Calculated properties

* LaPtAgAl5 [#44]: r2SCAN NN Pt–Al separation 2.41 angstrom, NN Ag–Al separation 2.48 angstrom, NN La–Ag separation 3.29 angstrom
* KNa2SbSe4 [#121]: r²SCAN+rVV10 convex hull distance ΔE_hull 13 meV atom⁻¹, energy of cohesion 3.02 eV/atom, ρ 3.58 g/cm3, DFT+SOC formation energy -0.916 eV/atom
* chalcopyrite CdGeAs2: r²SCAN+rVV10 shear modulus 30.9 GPa, elastic modulus (E) 79.8 GPa, Poisson's coefficient ν 0.29, ρ 5.58 g/cm3, inverse volume compressibility 64.0 GPa, elastic anisotropy index Aᵁ 0.73 [measured: shear modulus = 29.5 GPa, Young's modulus = 74 GPa, Poisson's ratio = 0.32, density = 5.6 g/cm³ (chalcopyrite, pycnometric), bulk modulus = 70 GPa]
* Sr2YPdO6 [#225]: r2SCAN mean atoms-in-molecules (AIM) charge on Sr 1.65 e, mean atoms-in-molecules (AIM) charge on Y 2.17 e, mean atoms-in-molecules (AIM) charge on Pd 1.70 e, mean atoms-in-molecules (AIM) charge on O -1.19 e
* Co2PdRhO6 [#146]: r²SCAN+U ΔH_f -0.99 eV/atom
* α-Pt2Si: r2SCAN maximum ρλ over the transport axes 16.9 ×10⁻¹⁶ Ω m²
* Na2Ir(OH)6 [P-1]: r²SCAN+rVV10 C24 -8.6 GPa, C25 -1.2 GPa, C26 -7.6 GPa, C34 0.1 GPa, C35 -9.5 GPa, C36 -3.1 GPa
* La3Ni2Cu4 [#12]: r2SCAN La 5d projected DOS at the Fermi level (states/eV per La atom) 1.11, La 4f projected DOS at the Fermi level (states/eV per La atom) 0.10, Ni 3d projected DOS at the Fermi level (states/eV per Ni atom) 0.44, Cu 3d projected DOS at the Fermi level (states/eV per Cu atom) 0.090
* In12Sn3Sb [P4/mmm]: r2SCAN number of electrons in occupied 5p states per Sn atom 2.3, mean energy of the filled tin 5p states measured from the Fermi level -2.96 eV, number of electrons in occupied 5s states per Sb atom 1.7, mean energy of the filled antimony 5s states measured from the Fermi level -8.80 eV, number of electrons in occupied 5p states per Sb atom 3.2, mean energy of the filled antimony 5p states measured from the Fermi level -2.76 eV
* RbNaFeCl4 [#4]: r²SCAN+U+rVV10 effective mass of electrons 31.00 m₀
* ZrTaC2 [#166]: r2SCAN interband ε_2 at 3 eV 10, interband ε_2 at 5 eV 15
* RbLaHgSe3 [#63]: r²SCAN+rVV10 shifted to the HSE06 gap refractive index extrapolated to infinite wavelength 2.42, electronic part of the relative permittivity (ε_el) 5.87, refractive index at a wavelength of 589 nm 2.66, long-wavelength birefringence 0.148, birefringence at a wavelength of 589 nm 0.166, threshold energy for direct absorption of 1 per micrometer 2.29 eV
* Sr4Rh2TiO9 [#150]: r²SCAN with spin–orbit coupling energy separation of the spin-split valence bands 0.00 meV, spin-splitting energy ΔE (CB) 0.00 meV
* LaCu9Zn3 [C2/m]: r2SCAN number of electrons in occupied 3d states per Zn atom 10, mean energy of the filled zinc 3d states measured from the Fermi level -7.69 eV
* Sc5As2 [#15]: r2SCAN magnetization 0.11 T, spin polarization ratio at the Fermi level 4 %
* SrZn2Bi2 [#139]: r²SCAN+rVV10 plasma energy 6.00 eV, Fermi-surface rms average of v_F 12.4 ×10⁵ m/s, interconnect figure of merit ρλ 18.4 ×10⁻¹⁶ Ω m², plasma frequency along the direction where it is lowest 1.51 eV, maximum plasma energy ħω_p 7.27 eV, product of resistivity and electron mean free path along the most favourable axis 12.8 ×10⁻¹⁶ Ω m²
* Sc6MnGa5 [#71]: r2SCAN total magnetic moment per atom 0.19 Bohr magnetons per atom
* BaSbBr [#11]: r²SCAN+rVV10 (remark: metallic, and in good metals electrons carry most of the heat) bulk-to-shear modulus ratio 1.59, P-wave velocity V_P 3.41 km/s, transverse sound velocity 1.99 km/s, mean acoustic wave velocity 2.21 km/s, Debye temp. 203 K, amorphous limit of the lattice thermal conductivity 0.39 W m⁻¹ K⁻¹
* Zr2AlB2 [#65]: r2SCAN mean Zr Bader volume 13.8 Å^3, mean Al Bader volume 16.7 Å^3, mean B Bader volume 12.0 Å^3
* Ca3NiPd [#11]: r2SCAN V_zz(Ni) -2.54 ×10²¹ V/m², quadrupole asymmetry parameter for nickel 1, unsigned quadrupole coupling constant (QCC) of Ni 9.95 MHz, position of the highest-frequency peak in the nickel NQR spectrum 5.74 MHz, V_zz(Pd) -2.56 ×10²¹ V/m², quadrupole asymmetry parameter for palladium 0.39
* AgAu5Sn [#15]: r2SCAN number of electrons in occupied 4d states per Ag atom 9.9, mean energy of the filled silver 4d states measured from the Fermi level -4.39 eV, number of electrons in occupied 5d states per Au atom 9.7, mean energy of the filled gold 5d states measured from the Fermi level -4.57 eV, number of electrons in occupied 5s states per Sn atom 1.7, mean energy of the filled tin 5s states measured from the Fermi level -7.61 eV
* KHgF2 [#6]: r2SCAN computed min. direct gap 3.66 eV, computed SOC-corrected band gap 2.90 eV
* CePt [#63]: r2SCAN plasma energy 4.45 eV, Fermi-surface rms average of v_F 3.08 ×10⁵ m/s, interconnect figure of merit ρλ 10.6 ×10⁻¹⁶ Ω m², plasma frequency along the direction where it is lowest 3.94 eV, maximum plasma energy ħω_p 4.95 eV, product of resistivity and electron mean free path along the most favourable axis 9.00 ×10⁻¹⁶ Ω m²
* FeCoAl [#156]: r2SCAN magnetization 1.10 T, spin polarization ratio at the Fermi level -38 %